Calculated properties

Q: What does SevenNet-l3i5 (machine-learned potential) give for Pb3ZrTi2O9 (P4mm) (+1% uniaxial strain along [110])?
A: The volume is 14.4 Å³/atom.

Q: What does PET-MAD-S 1.6 (machine-learned potential) give for CuScSSe (Pmm2)?
A: The volume is 22.4 Å³/atom.

Task: estimate the PET-MAD-S 1.6 (machine-learned potential) result for TaMoN2 (#156).
Answer: volume 12.4 Å³/atom

Task: estimate the LAK result for TiO2 (#227) (biaxial ε∥ = -2.4%, (001) plane).
Answer: volume 24.6 Å³/atom
As measured, unstrained TiO2 (P42/mnm) has a volume of 10.40 Å³/atom (diffraction).

Task: estimate the PET-OMat-S (machine-learned potential) result for VTiGe2 (#71).
Answer: volume 15.4 Å³/atom

Q: What does DFT (PBE) give for MgTiO3 (#221)?
A: The volume is 11.3 Å³/atom.
In the lab, MgTiO3 (R-3) shows a volume of 10.26 Å³/atom (diffraction).

Task: estimate the DFT (PBE) result for FeCoMn2 (#225).
Answer: volume 11.4 Å³/atom

Q: What does PET-OMat-S (machine-learned potential) give for GdLaPd4 (#216) (biaxial ε∥ = +1%, (001) plane)?
A: The volume is 20.0 Å³/atom.

Q: What does MACE-MPA-0 (machine-learned potential) give for TaRu2Co (#123)?
A: The volume is 14.0 Å³/atom.

Q: What does DFT-LDA give for ZrSe2 (Pca21)?
A: The volume is 22.3 Å³/atom.

Task: estimate the PET-OMat-S (machine-learned potential) result for B20 OsSi.
Answer: volume 13.8 Å³/atom
In experiments on it, the volume is 13.22 Å³/atom (diffraction).

Q: What does DFT (PBEsol) give for In (Im-3m)?
A: The volume is 25.8 Å³/atom.
Experimentally, In (I4/mmm) has a volume of 26.02 Å³/atom (diffraction).

Task: estimate the DFT (r2SCAN) result for cubic ZnTe.
Answer: volume 28.5 Å³/atom
As measured, it has a volume of 28.08 Å³/atom (diffraction).

Q: What does DFT (PBE) give for B2 RhAl (#221)?
A: The volume is 13.5 Å³/atom.

Task: estimate the vdW-DF-C09 result for Sr2HfPbO6 (#123).
Answer: volume 14.6 Å³/atom

Q: What does GFN1-xTB (tight binding) give for ordered WS1.5Se0.5 (#156) (biaxial ε∥ = -0.5%, (0001) plane)?
A: The volume is 17.3 Å³/atom.

Task: estimate the DFT (PBE) result for HgZnTe2 (R3m).
Answer: volume 33.6 Å³/atom

Q: What does MACE-MPA-0 (machine-learned potential) give for BiInH6 (#123) (ordered, space group P4/mmm, 67% unlike pairs)?
A: The volume is 16.3 Å³/atom.

Task: estimate the DFT-LDA result for ordered Mg0.5Zn0.5O (#8) (biaxial ε∥ = +2%, (010) plane).
Answer: volume 11.9 Å³/atom

Q: What does DFT (PBE) give for ordered Fe3Ge0.5Si0.5 (#123) (biaxial ε∥ = +2%, (001) plane)?
A: The volume is 11.9 Å³/atom.

Q: What does PET-OMAD-S+D3(BJ) (machine-learned potential) give for CdSiP2 chalcopyrite?
A: The volume is 20.3 Å³/atom.

Task: estimate the MEAM (force field) result for hcp Y (under an applied pressure of 2 GPa).
Answer: volume 31.8 Å³/atom
When Y (P63/mmc) at ambient pressure is measured, the volume is 33.18 Å³/atom (diffraction).

Task: estimate the DFT (PBE) result for ordered Ga0.8Al0.2P (#44) (biaxial ε∥ = -3.6%, (001) plane).
Answer: volume 20.0 Å³/atom

Q: What does DFT (PBEsol) give for Mn2ReCSn (P4/mmm)?
A: The volume is 12.4 Å³/atom.